First-principles data

orthorhombic TiV6W5 (Immm)
functional: r²SCAN
formation energy per atom: -0.05 eV atom⁻¹

orthorhombic YCrB4 (Pbam)
functional: r²SCAN
calculated band-gap energy: 0.00 eV
experiment: band gap 0.17 eV

Ag2S (Cmcm), (102) surface
functional: r2SCAN+rVV10
γ_surf: 0.51 J m-2

double perovskite Ca2InTaO6
functional: r2SCAN (on a learned potential's structures, which DFT didn't relax again where its forces were small, with any size correction from that potential's own relaxations)
Em (Cu_i, lowest-barrier path): 0.443 eV

orthorhombic Sc3TiN4 (Cmmm), (2 0 1) surface plane
functional: the study of adsorption in HSE06+D4 (starting from r2SCAN's structures)
E_ads(O) from HSE06+D4: 0.27 eV

orthorhombic LiRh2Zn3 (Cmmm)
functional: r2SCAN+rVV10
bulk modulus: 136 GPa

hexagonal V2InC (P6_3/mmc)
functional: r²SCAN
V/N: 13.2 Å³/atom

hexagonal CaZn5 (P6/mmm)
functional: RPBE
remark: +3.42 eV and +3.14 eV on other faces
RPBE-calculated carbon adsorption energy ΔE_C*: 2.79 eV

orthorhombic LiV2N3 (Cmcm)
functional: r²SCAN
remark: the magnetic order is undecided
magnetic moment: 0.00 μB per atom

orthorhombic HfSnS3 (Pnma)
functional: the study of doping limits (r2SCAN, against HSE06's band edges)
n-type doping limit below the conduction band minimum: 0.07 eV

monoclinic CdZn2Se3 (Cc)
functional: HSE06
calculated Eg^dir: 2.07 eV

tetragonal SrMg2V2O8 (I4_1cd)
functional: an optimally tuned hybrid with spin-orbit coupling
calculated band-gap energy: 6.08 eV

monoclinic BaCuTe2 (P2_1/c)
functional: r2SCAN+rVV10
V/N: 29.4 Å³/atom

Zr2Ti2GaC3 (P63/mmc), interstitial S
functional: r²SCAN
M_tot(host cell + one S atom) − M_tot(host cell): 0.00 μ_B

orthorhombic AgMgInTe3 (C222_1)
functional: r2SCAN+rVV10
bulk modulus: 42 GPa

monoclinic Mg4Mn5Te3O18 (C2/c)
functional: r2SCAN+U
crystal density: 4.85 g/cm^3
energy relative to the most stable decomposition products: 44 meV atom⁻¹

CsNi2In9 (P6/mmm)
functional: r2SCAN+rVV10
crystal elongation from the Wulff construction: 1
flatness of the equilibrium crystal shape: 1.05
largest {hkl} Wulff area fraction: 44 %
Wulff-shape surface energy Σγ_hkl A_hkl/ΣA_hkl: 0.701 J m-2
formation energy E_f of 5 nm NPs: -0.076 eV atom⁻¹
Wulff shape sphericity Ψ: 0.96

tetragonal Er4ZnIn3 (P4/mmm)
functional: r2SCAN+rVV10
crystal elongation from the Wulff construction: 1.02
flatness of the equilibrium crystal shape: 1
Wulff-shape surface energy Σγ_hkl A_hkl/ΣA_hkl: 1.26 J m-2
formation energy E_f of 5 nm NPs: -0.316 eV atom⁻¹
Wulff shape sphericity Ψ: 0.94

orthorhombic GdPdAl (Pnma)
functional: r²SCAN
V/N: 20.1 Å³/atom

orthorhombic InGa2N3 (Cmc2_1)
functional: DD-RSH-CAM
calculated band gap energy Eg from DD-RSH-CAM: 2.48 eV

tetragonal Nd4GeSe3 (I4/mmm), (1 0 0) surface plane
functional: RPBE
adsorption energy of intact N2 (RPBE): -0.19 eV

rhombohedral Rb3Ag3Bi2 (R-3m)
functional: r2SCAN+rVV10
magnetic moment: 0.00 μB per atom

monoclinic Sc5O6 (C2/m)
functional: r²SCAN
crystal elongation from the Wulff construction: 1.05
flatness of the equilibrium crystal shape: 1
largest {hkl} Wulff area fraction: 43 %
Wulff-shape surface energy Σγ_hkl A_hkl/ΣA_hkl: 1.238 J m-2
formation energy E_f of 5 nm NPs: -3.308 eV atom⁻¹
Wulff shape sphericity Ψ: 0.91

CaV3O8 (C2/m)
functional: r²SCAN
V/N: 13.3 Å³/atom

monoclinic InSbTe4 (C2/m)
functional: r2SCAN+rVV10
formation energy per atom: -0.14 eV atom⁻¹

tetragonal Pb8Zr4Ti3GeO24 (I4mm)
functional: r2SCANh
V/N: 13.2 Å³/atom

trigonal MgNb2Ru3 (P-3m1)
functional: r²SCAN
bulk modulus: 221 GPa

ScGaO3 (C2/m)
functional: a search for surface states (r2SCAN)
calculated energy range of the band gap covered by surface states: 0.02 eV
calculated extent of occupied surface states into the band gap: 0.00 eV
calculated extent of unoccupied surface states into the band gap: 0.02 eV

YRh2 (P63/mmc), (21-30) surface
functional: r2SCAN+rVV10
electron work function: 3.71 eV

triclinic CrTi7F24 (P-1)
functional: r2SCAN+U
crystal density: 3.26 g/cm^3
energy relative to the most stable decomposition products: 1 meV atom⁻¹

Tb2TeS (R3m)
functional: r²SCAN
remark: 4f moments left out
magnetic moment: 0.00 μB per atom

tetragonal Hf4PtAg (P4/mmm), (0 0 1) surface plane
functional: the study of adsorption in BEEF-vdW (on RPBE's structures)
BEEF-vdW error estimate for E_ads(O): 0.38 eV